Calculated properties

Formula; Symmetry; Theory; Result; experimental value
Au3Pt2Mg4; #12; r2SCAN meta-GGA; Fermi-level density of states 0.24 per eV per atom; -
Sn4Mg3ScBa2; #115; r2SCAN meta-GGA; "perceptual lightness L* 74; color coordinate a* 0.00; b* coordinate in CIELAB colour space 1; CIELAB chroma 2"; -
Al5Ni2Y; #139; r2SCAN meta-GGA; "mean Bader atomic volume of yttrium 15.4 Å3; mean Bader atomic volume of nickel 21.1 Å3; mean Bader atomic volume of aluminum 13.3 Å3"; -
MnBaSi; #129; r2SCAN+rVV10; "absolute value of eQV_zz/h at the manganese nucleus 13.8 MHz; highest-frequency Mn NQR line 4.13 MHz; principal EFG component V_zz at the Si site 0.96 ×10²¹ V/m²; asymmetry parameter of the electric field gradient at Si 0.00"; -
2H-vanadium disulfide; -; HSE06 hybrid DFT; theoretical bandgap 0.71 eV; -
dichromium pentoxide (Cr2O5); #2; HSE06 hybrid DFT; theoretical min. direct gap 2.40 eV; -
IrNi2CoLa8; #10; r2SCAN meta-GGA; volume 30.9 Å³/atom; -
EuAl2Si2; P-3m1; HSE06 hybrid DFT; theoretical bandgap 0.00 eV; -
monoclinic cadmium(II) hydroxide; -; HSE06 hybrid DFT; "theoretical min. direct gap 3.54 eV; bandgap calculated with spin–orbit coupling (SOC) 3.41 eV"; Cd(OH)2 (P-3m1): band gap = 4.45 eV (nanostructure, 40 nm, optical absorption)
NbTiZr; #6; r2SCAN meta-GGA; Fermi-level density of states 1.15 per eV per atom; -
ZnPd7P2; #139; r2SCAN meta-GGA; "width of the hyperbolic frequency range 0.00 eV; average imaginary part of the interband relative permittivity (800–2500 nm) 31"; -
lithium hexafluoromanganate(IV) (Li2MnF6); #164; r2SCAN+U; "electron eff. mass (ab plane) 42 mₑ; electron effective mass along c 44 mₑ"; -
ZnRa2Ge2O7; #113; r2SCAN meta-GGA; "mean Bader atomic volume of radium 28.5 Å3; mean Bader atomic volume of zinc 11.5 Å3; mean Bader atomic volume of germanium 8.5 Å3; mean Bader atomic volume of oxygen 16.8 Å3"; -
La5GeBi2; #62; r2SCAN+rVV10; "La–Ge nearest-neighbor distance 3.02 Å; La–Bi nearest-neighbor distance 3.37 Å"; -
Bi2ZnSr2; #36; r2SCAN+rVV10; "Pugh's ratio B/G 1.75; longitudinal sound velocity v_L 2.99 km s⁻¹; shear-wave speed c_s 1.70 km s⁻¹; Debye velocity 1.89 km s⁻¹; θ_Debye 175 K; κ_L,min 0.34 W/mK"; -
In4Pt2Pd; #166; r2SCAN meta-GGA; "interband contribution to ε_2 at 0.5 eV 100; interband contribution to ε_2 at 0.75 eV 59; interband contribution to ε_2 at 1 eV 32; interband contribution to ε_2 at 1.25 eV 18; interband contribution to ε_2 at 1.5 eV 14; interband contribution to ε_2 at 2 eV 11"; -
SnCuPd; #107; r2SCAN meta-GGA; "interband contribution to ε_2 at 3 eV 9.3; interband contribution to ε_2 at 5 eV 8.2"; -
CoCaCs2Cl6; #225; r2SCAN+U+rVV10; effective mass of electrons 37.00 mₑ; -
C6H8ClCuN2; #15; r2SCAN with spin–orbit coupling; "valence-band spin splitting 0.00 meV; k-linear spin-splitting coefficient of the valence band 0.00 eV Å; conduction band spin-splitting energy 0.00 meV; linear spin-splitting coefficient of the conduction band 0.00 eV Å"; -
ordered Cs2Cd0.5Zn0.5Sn; #12; r2SCAN meta-GGA; "effective mass of holes in the b direction 0.79 mₑ; m_h* (4° from c) 1.8 mₑ; hole effective mass at 4° from the a* axis 2.4 mₑ"; -
Sc3CO2; #71; r2SCAN meta-GGA; "width of the hyperbolic frequency range 0.00 eV; average imaginary part of the interband relative permittivity (800–2500 nm) 2.1"; -
Al10Ru2Gd; #63; r2SCAN meta-GGA; maximum local spin magnetic moment μ_spin within a sphere 7.14 Bohr magnetons; -
Sn3RhLa2; #8; r2SCAN meta-GGA; "Rh–Sn nearest-neighbor distance 2.63 Å; La–Rh nearest-neighbor distance 3.11 Å; La–Sn nearest-neighbor distance 3.26 Å"; -
Al2Y5Ge; #140; r2SCAN meta-GGA; net magnetic moment μ 0.07 Bohr magnetons per atom; -
Ra2AcTaO6; C2/m; r2SCAN meta-GGA; "hole effective mass at 2° from the a* axis 1.1 mₑ; m_h* (2° from c) 2.2 mₑ; effective mass of holes in the b direction 3.1 mₑ"; -
P2Te3O11; P21/c; r2SCAN meta-GGA; "per-atom electron population of the occupied P(3p) states 1.1; band center ε_3p − E_VBM of occupied P states -5.38 eV; per-atom electron population of the occupied Te(5s) states 1.5; band center ε_5s − E_VBM of occupied Te states -8.15 eV; per-atom electron population of the occupied Te(5p) states 1.8; band center ε_5p − E_VBM of occupied Te states -5.04 eV"; -
ZrCo2Ge4O12; #125; r2SCAN+U; "mean Bader atomic volume of cobalt 9.9 Å3; mean Bader atomic volume of zirconium 9.7 Å3; mean Bader atomic volume of germanium 7.3 Å3; mean Bader atomic volume of oxygen 13.4 Å3"; -
FePrGe3; #107; r2SCAN meta-GGA; formation energy from the elements -0.40 eV/atom; -
Co3Zr2Si4; #64; r2SCAN meta-GGA; "principal EFG component V_zz at the Zr site -6.57 ×10²¹ V/m²; asymmetry parameter of the electric field gradient at Zr 0.90; absolute value of eQV_zz/h at the zirconium nucleus 27.9 MHz; highest-frequency Zr NQR line 7.51 MHz"; -
Pd2B; #58; r2SCAN meta-GGA; "plasma energy 5.87 eV; RMS Fermi velocity 8.06 ×10⁵ m/s; ρ_0λ product 12.0 ×10⁻¹⁶ Ω m²; smallest principal plasma frequency 4.23 eV; maximum plasma frequency 7.06 eV; ρ_0λ along the best axis 7.85 ×10⁻¹⁶ Ω m²"; -
Cu2ScSe3; C2/m; r2SCAN meta-GGA; product of resistivity and electron mean free path along the least favourable axis 58.2 ×10⁻¹⁶ Ω m²; -
In3Y5Sr; #193; r2SCAN meta-GGA; "absolute value of eQV_zz/h at the indium nucleus 76.1 MHz; highest-frequency In NQR line 12.6 MHz"; -